Simulation summary

Q: What does r2SCAN give for FeY2C2 [C2/m] (ferromagnetic)?
A: The electronic DOS in a window of about ±0.2 eV centered on the Fermi energy is 0.535 states/eV per atom, the degree of spin polarisation around E_F is -4.45 % and the largest local magnetic moment (spin contribution) is 1.299 Bohr magnetons.

Q: What does PBEsol give for Ni2PdFe2Mn [P4mm]?
A: The electronic DOS in a window of about ±0.2 eV centered on the Fermi energy is 0.799 states/eV per atom, the degree of spin polarisation around E_F is -42.59 %, the Hill-averaged shear modulus G_H is 82.80 GPa, the VRH-averaged elastic modulus E is 215.0 GPa, the C11 is 301.5 GPa and the C12 is 52.54 GPa.

Task: estimate the PBEsol result for Tl2MnSiTe4 [I-42m].
Answer: speed of sound (shear waves, polycrystal) 1.357 km s⁻¹ and Θ_D (elastic) 146.3 K

Q: What does SCC-DFTB+LJ (tight binding) give for C26H34N4 [P-1] (at 1 gigapascals) (remark: doubtful)?
A: The harmonic average of the effective mass of holes over crystal directions is 4.984 m₀.

Q: What does HSE06+D3(BJ) give for PCl5 [P4/nmm] (remark: doubtful: it includes the strain energy of another functional's geometry)?
A: The enthalpy of formation is -0.68 eV atom⁻¹.
Measurements on PCl5 (P4/n) find a formation enthalpy of -443.5 kJ/mol (298 K).

Q: What does WC give for LuLaP2 [R-3m]?
A: The electronic DOS in a window of about ±0.2 eV centered on the Fermi energy is 0.128 states/eV per atom.

Task: estimate the PET-MAD-S 1.6+D3(BJ) (machine-learned potential) result for BiSF [P63mc].
Answer: atomic volume 21.4 A^3/atom

Q: What does PBEsol give for AuK3Cs2O2Te [P-4m2]?
A: The K_0 is 22 GPa.

Task: estimate the WC result for rock salt InN [Fm-3m] (remark: without LO-TO splitting).
Answer: top zone-centre optical mode 282 cm-1
Experimentally, InN (F-43m) has a highest zone-centre phonon of 457 cm⁻¹ (film, Raman scattering).

Task: estimate the r2SCAN result for Ag5LaS4 [C2/m].
Answer: calculated smallest direct gap 0.576 eV

Task: estimate the PBEsol result for V3Nb [P4/nmm].
Answer: atomic volume 14.1 A^3/atom

Task: estimate the G0W0+BSE result for WMoZrO8 [Cm] ([010] axis strained by +1.5%, remaining dimensions unchanged).
Answer: lowest direct exciton binding energy 0.882 eV and refractive index at 589 nm including excitonic effects 2.029

Q: What does PBEsol give for Ni2NpGe2 [I4/mmm] (remark: not the ground state)?
A: The atomic volume is 15.6 A^3/atom.

Q: What does PBE0-1/3 give for Cd2As2O7 [P-1] (in the Mg2As2O7 lattice)?
A: The calculated band-gap energy is 5.26 eV.

Task: estimate the r2SCAN result for SnGeCSi5 [P222] (uniaxially strained by -3% along [001]).
Answer: maximum first-shell bond length around silicon 2.365 Å and average lateral strain 0.903 %

Task: estimate the LDA result for Ga3PdPt2LaCa2 [Amm2].
Answer: electronic DOS in a window of about ±0.2 eV centered on the Fermi energy 0.553 states/eV per atom